DFT results

mBEEF predicts that Bi4Al3GaO12 (No. 3) (remark: doubtful: it includes the strain energy of another functional's geometry) has a formation energy of -2.1 eV per atom. GGA-PBEsol gives a neutral Mn vacancy in NaMnO4 (P21/c) (24-atom cell, from the pure elements) (remark: doubtful) a formation energy of 6.4 eV. SevenNet-0 (machine-learned potential) predicts that Ba3Fe2ZnO9 (No. 164) has an elastic constant C44 of 38.10 GPa, a highest zone-centre vibration of the computed cell of 435.6 cm⁻¹, a Poisson's ratio (Hill average) of 0.333, a longitudinal speed of sound in a polycrystal of 5.363 km/s, a transverse speed of sound in a polycrystal of 2.683 km/s and an elastic Debye temperature of 378.6 K. rev-vdW-DF2 predicts that In2Te3 (No. 164) has a volume of 32 Å³ per atom. Experimentally, In2Te3 (F-43m) has a volume of 35.18 Å³/atom (diffraction). HSE06 gives In4Al2AsSb5 (No. 5) a volume of 32 Å³ per atom. LAK gives the (110) surface plane of LiAlSe2 (No. 122) (8.3-Å-thick slab) an electron affinity of 2.9 eV. r²SCAN predicts that V6WO12 (No. 148) has a lattice constant a of 8.934 Å, a lattice constant c of 8.299 Å, a density of 5.918 g/cm³, a mean distance to the nearest neighbour of 1.951 Å and a shortest distance between two atoms of 1.937 Å. mBEEF predicts that an arsenic atom occupying a selenium lattice site (next to 1 Cu and 2 Ga) in CuInGa4Se8 (No. 111) (1 out of 16) (remark: doubtful) has a net spin moment of the cell of 0.115 μB and a largest spin moment on one atom of 0.031 μB. r²SCAN predicts that BaMg2P2O8 (P-3) has a formation energy of -2.9 eV per atom. PET-MAD-S 1.6 (machine-learned potential) predicts that a neutral As vacancy (site 2 of 2) in La5YAs6 (C2/m) (36-atom cell, from the pure elements) has a formation energy of 3.3 eV. SevenNet-0 (machine-learned potential) gives CaZrO3 (No. 148) a formation energy of -3.3 eV per atom. As measured, CaZrO3 (Pnma) has a formation enthalpy of -1766.9 kJ/mol (298 K). TM predicts that Cs2HfF4Cl2 (No. 12) has a computed widest gap near the Fermi level of 5.800 eV and a computed gap between filled and empty levels of 5.800 eV. rSCAN predicts that Mg6SnO8 (No. 225) has a formation energy of -2.8 eV per atom. HSE06 gives the (010) surface plane of Ti2HfMoC4 (No. 12) (7.7-Å-thick slab) a density of states within about 0.2 eV of the Fermi level of 0.268 states/eV per atom. r²SCAN+rVV10 gives the (110) surface plane of Fe2Al (No. 141) (3.8-Å-thick slab) (remark: doubtful: it includes the strain energy of another functional's geometry) a surface energy of 2.5 J/m². LDA predicts that a two-dimensional crystal of GeI2 (No. 186) (1L nanosheet) has an ionization potential of 5.8 eV. BEEF-vdW predicts that MnCuGa (No. 187) (remark: doubtful: it includes the strain energy of another functional's geometry) has a formation energy of 0.0 eV per atom. LDA gives a sheet of Ge2S3Te (remark: doubtful: it includes the strain energy of another functional's geometry) a formation energy of -0.2 eV per atom. r²SCAN+SOC gives a tin atom occupying an aluminum lattice site in V2Ir3Al (No. 123) (1 out of 4) a substitution energy of 2.6 eV. r²SCAN predicts that a zirconium atom occupying a hafnium lattice site in HfNb2Mo (No. 216) (1 out of 8) has a density of states within about 0.4 eV of the Fermi level of 1.344 states/eV per atom. r²SCAN predicts that the (110) surface of Ti5Ru4Rh (P4/mmm) (8.6 Å film) has a work function of 4.6 eV. MVS predicts that a neutral phosphorus-on-antimony antisite defect (next to 4 Ga) in Ga3AlP2Sb2 (No. 6) (cell size N_atoms = 32) has a computed widest gap near the Fermi level of 0.945 eV and a computed gap between filled and empty levels of 0.945 eV. HISS gives the (111) surface plane of AuCu3-type YbIn3 (13.2-Å-thick slab) a work function of 3.9 eV. r²SCAN+rVV10 gives a two-dimensional crystal of SnZrO3 (No. 148) (2 ML) a mean distance to the nearest neighbour of 2.106 Å, a height between the outermost atoms of 11.17 Å and a mean spacing of the layers of 6.787 Å. GGA-PBEsol predicts that Mo substituting for Ti (6-fold site) in Ti3AlN2 (P63/mmc) (1 in 24) has a density of states within about 0.4 eV of the Fermi level of 0.450 states/eV per atom. PET-OMat-S (machine-learned potential) gives Pd2Ni2AsP (No. 99) an elastic constant C11 of 168.3 GPa, an elastic constant C12 of 125.4 GPa, an elastic constant C13 of 133.8 GPa, an elastic constant C33 of 248.8 GPa and an elastic constant C44 of 15.87 GPa. PBEsol+SOC gives a lithium atom occupying an indium lattice site in rh-In2O3 (x_Li = 25%) a net spin moment of the cell of 1.999 μB, a largest spin moment on one atom of 0.328 μB and a largest orbital moment on one atom, in size of 0.003 μB. PET-OMat-S (machine-learned potential) predicts that a neutral boron-site vacancy (site 1 of 2) in MnCoB2 (No. 26) (32-site supercell, all Δμ = 0 relative to the elemental phases) has a formation energy of 1.3 eV. GGA-PBEsol gives Cd2V2O7 (No. 12) a hole mass (harmonic mean over directions) of 2.003 m_e, a shear modulus (Hill average) of 27.91 GPa, a Young's modulus (Hill average) of 76.15 GPa, a Poisson's ratio (Hill average) of 0.364, a longitudinal speed of sound in a polycrystal of 5.245 km/s and a transverse speed of sound in a polycrystal of 2.424 km/s. r²SCAN+SOC gives a neutral Ta vacancy (site 2 of 2) in TaWMoP3 (Pmm2) (48-atom cell, from the pure elements) (remark: doubtful: it includes the strain energy of another functional's geometry) a formation energy of 3.2 eV. r²SCAN+rVV10 predicts that a titanium atom occupying a bismuth lattice site in CsLi2BiBr6 (No. 148) (1 out of 4) has a net spin moment of the cell of 1 μB and a largest spin moment on one atom of 0.934 μB. MS0 predicts that a rubidium atom occupying a barium lattice site in BaSr3Pd (No. 221) (1 out of 8) has a density of states within about 0.4 eV of the Fermi level of 0.819 states/eV per atom.